Q: What does r2SCAN+D3(BJ) give for a neutral vacant Sn site (site 1 of 2) in TiSn4Se10 [#164] (45-atom cell, chemical potentials of the pure elements) (remark: doubtful: the cell's symmetry or starting geometry may have kept it from a lower structure)?
A: The ΔEf is 5.6 eV.

Q: What does r2SCAN meta-GGA give for rutile MoO2 [P42/mnm]?
A: The D(E) averaged from about 0.2 eV below to about 0.2 eV above EF is 0.200 states/eV per atom and the spin polarization P close to the Fermi level is 100 %.

Q: What does r2SCAN meta-GGA give for a Mg substitutional on Al in FeSi-type PdAl (substitution level 1/16)?
A: The D(E) averaged from about 0.4 eV below to about 0.4 eV above EF is 0.289 states/eV per atom.

As measured, HgSe (F-43m) has a volume of 27.98 Å³/atom (diffraction).
Task: estimate the r2SCAN+D3(BJ) result for HgSe [#62].
Answer: V/N 28 Å3/atom

Task: estimate the rev-vdW-DF2 result for a 2D sheet of Ga2TeS [#164] (N = 4 layers).
Answer: E_vac − E_VBM 5.5 eV

Task: estimate the HSE06 hybrid DFT result for the (100) surface of IrSiTe [P21/c] (5.8 Å film).
Answer: calculated lowest direct band-gap energy E_dir 0.731 eV

Task: estimate the DFT (PBEsol) result for an Ag substitutional on Ir (next to 2 Fe, 8 Ir and 2 Pt) in FeIr6Pt [#123] (substitution level 1/24).
Answer: D(E) averaged from about 0.4 eV below to about 0.4 eV above EF 1.138 states/eV per atom, spin polarization P close to the Fermi level 14.08 %, net μ_spin per cell 7.617 μB and largest atomic spin magnetic moment 2.342 μB

Task: estimate the HSEsol result for an O substitutional on S in a sheet of BiSF (O doping level: 8.33%).
Answer: calculated maximum gap around the Fermi energy 2.676 eV and calculated occupied-unoccupied gap 2.676 eV

Task: estimate the PET-OMat-S (machine-learned potential) result for a P substitutional on Se in Hg4SSe2Te [#25] (substitution level 1/8).
Answer: substitutional energy 1.0 eV

Task: estimate the BEEF-vdW result for Mn2Fe2PdNi5 [Pmmm].
Answer: V/N 12 Å3/atom

Task: estimate the r2SCAN meta-GGA result for a W substitutional on vanadium in BaHfV2O8 [#164] (substitution level 1/6).
Answer: net μ_spin per cell 1 μB and largest atomic spin magnetic moment 0.167 μB

Q: What does DFT (PBEsol) give for the (110) surface of Heusler HfPd2Sn [Fm-3m] (9.2 Å film)?
A: The surface formation energy is 1.5 J/m2.

As measured, undoped SnSe2 (P-3m1) has a band gap of 1.23 eV (piezoreflectance and absorption).
Q: What does HSE06+D3(BJ) give for a Sc substitutional on Sn in 1T-SnSe2 [#164] (substitution level 1/9)?
A: The calculated maximum gap around the Fermi energy is 0.915 eV and the calculated occupied-unoccupied gap is 0.000 eV.

Task: estimate the HSE06 hybrid DFT result for the (10-10) surface of MnSe [P63mc] (10.8 Å film) (remark: not the ground state).
Answer: CBM depth below vacuum 3.4 eV

Q: What does r2SCAN+SOC give for a neutral Cu antisite on the Sn site (site 2 of 2) in Au4CuSn3 [#187] (32-atom cell, chemical potentials of the pure elements) (remark: doubtful: it includes the strain energy of another functional's geometry)?
A: The ΔEf is 0.8 eV.

Q: What does PBE0 give for a neutral vacant O site in Ba2CdTeO6 [#225] (calculated in a cell of 30 atoms)?
A: The calculated occupied-unoccupied gap is 1.214 eV.

Q: What does r2SCAN meta-GGA give for Ti3Ni4Ge2Si2 [Immm]?
A: The V/N is 13 Å3/atom.

Task: estimate the HSE06 hybrid DFT result for a HgZn4Te5(010) slab [#44] (d_slab = 10.9 Å).
Answer: surface formation energy 0.3 J/m2

Task: estimate the DFT-LDA result for a SnGeSSe(100) slab [#59] (d_slab = 6.0 Å) (remark: doubtful: it includes the strain energy of another functional's geometry).
Answer: surface formation energy 0.8 J/m2

Q: What does LDA (VWN) give for a VMo(110) slab [#221] (d_slab = 6.4 Å)?
A: The D(E) averaged from about 0.2 eV below to about 0.2 eV above EF is 1.305 states/eV per atom.

Q: What does HSE06+D3 give for W3Se3S2Te [#8]?
A: The mean separation ⟨d⟩ between sulfur and its 3 closest neighbors is 2.397 angstrom and the mean separation ⟨d⟩ between selenium and its 3 closest neighbors is 2.518 angstrom.

Q: What does r2SCAN meta-GGA give for a neutral Rh-on-Ga antisite (5-fold site) in Ca2Rh4InGa3 [P-4m2] (30-atom cell)?
A: The D(E) averaged from about 0.4 eV below to about 0.4 eV above EF is 0.494 states/eV per atom.

Q: What does PET-OMat-S (machine-learned potential) give for Mg2NiGa3 [Cmcm] (remark: without LO-TO splitting)?
A: The ω_max(Γ) is 265 cm-1.

Q: What does DFT (PBEsol) give for a P substitutional on S (next to 1 Ti and 2 Zr) in a sheet of Zr3TiS8 (substitution level 1/24) (remark: doubtful)?
A: The vacuum work function is 6.3 eV.